DFT results

Within r²SCAN+D3(BJ), a two-dimensional structure of InGaS2 (2L, θ = 0°, S-over-hollow registry) (remark: doubtful) is found to have an electron affinity χ of 4.76 eV.

Within HSE06@PBE, a two-dimensional structure of Bi2SeTe2 (bilayer, 180° twist, Te on top of Te) is found to have a theoretical smallest direct gap of 1.042 eV.

Pd2GeSi (space group Pmc21) was studied in r²SCAN, where its N(E) within ~0.4 eV of E_F equals 0.254 states/eV per atom.

Measurements on Ge (Fd-3m) find a volume of 22.64 Å³/atom (298 K, diffraction). germanium (Ge) was studied in GGA-PBE, where its average volume per atom equals 23.8 A^3/atom.

Within PET-OMAD-S (machine-learned potential), TaAsP (space group Pmmn) (periodic 2/2 multilayer) is found to have a formation energy of -0.46 eV per atom.

TaNbCTe (space group Imm2) was studied in PET-OMAD-S (machine-learned potential), where its average volume per atom equals 16.2 A^3/atom.

As measured, BaTiO3 (tetragonal, P4mm) has a band gap of 3.3 eV. orthorhombic perovskite barium titanium oxide was studied in GGA-PBEsol, where its theoretical band-gap energy equals 2.07 eV.

Within WC, CdMg3S4 (space group Cm) is found to have a hole effective mass (harmonic mean over directions) of 0.600 m₀.

Within GGA-PBEsol, TiZrSi (space group Cmcm) is found to have a formation energy of -0.72 eV per atom.

Within PET-OMat-S (machine-learned potential), Ga4PAsBi2 (space group Cm) is found to have a VRH shear modulus G of 23.91 GPa, a modulus of elasticity (Hill average) of 60.96 GPa, a largest normal-mode wavenumber at the simulation cell's Brillouin-zone center of 318.1 cm^-1, an isotropic Poisson ratio (VRH) of 0.275, a v_L (polycrystal) of 3.585 km/s and a transverse sound velocity v_t of the polycrystalline aggregate of 1.998 km/s.

Within HSE, SnGeTeSe (space group Cm) (2 + 2 superlattice) is found to have a theoretical band-gap energy of 0.36 eV.

SiGeO4 (space group Pmma) (periodic 2/2 multilayer) was studied in GGA-PBEsol (remark: doubtful), where its hole effective mass (harmonic mean over directions) equals 2.009 m₀.

Within MACE-MPA-0 (machine-learned potential), SnPbP2 (space group P2/m) (periodic 1/1 multilayer) is found to have an average volume per atom of 27.0 A^3/atom.

Within GGA-PBEsol, CuGaSeS (space group I2_12_12_1) (periodic 3/3 multilayer) (remark: doubtful: the gap is so narrow that the bands may be inverted) is found to have a hole effective mass (harmonic mean over directions) of 0.142 m₀.

Mn6ZnHgCN (space group P4mm) (periodic 1/1 multilayer) was studied in GGA-PBE (remark: doubtful), where its largest on-site spin moment equals 3.050 μ_B.

Within GGA-PBEsol, Y2TaNbO8 (space group P-4m2) (2 + 2 superlattice) is found to have an average volume per atom of 14.5 A^3/atom.

WMo3 (space group P4/mmm) was studied in PET-OMAD-S (machine-learned potential), where its average volume per atom equals 15.4 A^3/atom.

PdNiSi2 (space group Pmmn) was studied in GGA-PBEsol, where its theoretical band-gap energy equals 0.00 eV.

Within DFT-LDA, HfVAl2Sb2 (space group F222) is found to have a formation energy of -0.16 eV per atom.

A two-dimensional structure of tin(IV) sulfide (SnS2) (parallel-stacked bilayer, S on top of Sn) was studied in revPBE+D3, where its electron affinity χ equals 5.30 eV.

CoNiCu2 (space group P2/c) (2 + 2 superlattice) was studied in EAM (force field), where its average volume per atom equals 11.5 A^3/atom.

WMo2 (space group Fmmm) was studied in LAK, where its N(E) within ~0.4 eV of E_F equals 0.499 states/eV per atom.

Li2Ag4SnGe (space group P4/mmm) (periodic 1/1 multilayer) was studied in PET-OMat-S (machine-learned potential), where its average volume per atom equals 17.7 A^3/atom.

In2GaAs3 (space group I-4m2) was studied in PW91, where its theoretical band-gap energy equals 0.00 eV.

Within GGA-PBEsol, Cu2PdSn (space group Pmn2_1) is found to have a formation energy of -0.24 eV per atom.

TiWAl2Co2 (space group Imm2) (periodic 1/1 multilayer) was studied in MACE-MPA-0 (machine-learned potential), where its largest normal-mode wavenumber at the simulation cell's Brillouin-zone center equals 475.2 cm^-1.

A two-dimensional structure of molybdenum(IV) sulfide (MoS2) (bilayer, 180° twist, S above a hollow site) was studied in HSE, where its theoretical smallest direct gap equals 2.374 eV.

Sn4S4SeTe3 (space group Cm) was studied in GGA-PBEsol, where its formation energy equals -0.27 eV per atom.

Within PET-OMAD-S (machine-learned potential), InGa3As2P2 (space group Pm) (periodic 4/4 multilayer) is found to have an average volume per atom of 22.6 A^3/atom.

In experiments on Ge2N2O (Cmc21), the volume is 13.68 Å³/atom (diffraction). Ge2N2O (space group Cmc2_1) was studied in GGA-PBE, where its average volume per atom equals 14.4 A^3/atom.

Experiment gives La (Fm-3m) a volume of 37.03 Å³/atom (diffraction). Within PET-MAD-S 1.6 (machine-learned potential), fcc lanthanum metal (space group Fm-3m) is found to have an average volume per atom of 36.2 A^3/atom.

InGaN2 (space group Cm) was studied in r²SCAN, where its electron effective mass equals 0.08 m₀.